DFT results

monoclinic Ga6SnTe10 (space group C2) by r2SCAN+rVV10, with faces that a learned potential relaxed and DFT didn't → 5 nm particle formation energy from slabs optimized with a machine learning potential rather than DFT -0.274 eV atom⁻¹
GeSi7O16 (space group P3121) by HSE06 → ΔE_f -2.76 eV atom⁻¹
rhombohedral Ba3P2O6 (space group R-3m) by r²SCAN → calculated electronic band gap 2.87 eV
tetragonal Sc5Sb4Te (space group I4/m) by r2SCAN+rVV10 → elongation of the equilibrium crystal shape 1, equilibrium crystal shape (ECS) flatness 1.01, mean surface energy of the equilibrium morphology 0.689 J/m^2, E_form (5 nm NP) -1.036 eV atom⁻¹, sphericity (Wulff construction) 0.81
tetragonal Nb3Te2 (space group I4/mmm) by vdW-DF3-opt2 → V/N 22.3 Å3/atom
triclinic BaLu7W8O32 (space group P1) by r2SCAN+U → modulus of rigidity 66 GPa, Young's modulus E 174 GPa
orthorhombic LaHf3N5 (space group Cmcm) by HSE06 → calculated electronic band gap 0.96 eV
monoclinic CaGa(HAsO4)(AsO4)·2H2O (space group P21) by r2SCAN+rVV10 → V/N 11.6 Å3/atom
trigonal Ba7GeTa16O48 (space group P31m) by PBEsol → ΔE_f -2.98 eV atom⁻¹
rhombohedral Y16Zr15SnO56 (space group R-3m) by r²SCAN → ΔE_f -3.73 eV atom⁻¹
monoclinic ZnSnO2 (space group C2/m) by r²SCAN → D_calc 5.87 g/cm^3, E_compound − E_competing phases 128 meV per atom, cohesion energy 3.99 eV atom⁻¹
cubic ZrRhAs (space group F-43m) by DD-r2SCANH with spin-orbit coupling → smallest vertical gap relative to the band gap E_g, both from DD-r2SCANH 0.26 eV
Hf4BN2 (space group Cmcm), (001) surface by r²SCAN → surface energy σ 2.27 J/m^2
monoclinic Ag8Mg3Ga4WF28 (space group Pm) by r²SCAN → largest site-resolved magnetic moment 1.39 Bohr magnetons, net magnetization 0.00 T, energetic preference for ferromagnetism over the lowest-lying alternative ordering -22 meV per magnetic atom
cubic Zn3N2 by DD-RSH-CAM with spin-orbit coupling → calculated DD-RSH-CAM direct–fundamental gap difference E_g,dir − E_g 0.00 eV
tetragonal BaAg2GeS4 (space group I-42m) by r²SCAN → V/N 23.7 Å3/atom; vs measured: volume = 23.36 Å³/atom (diffraction)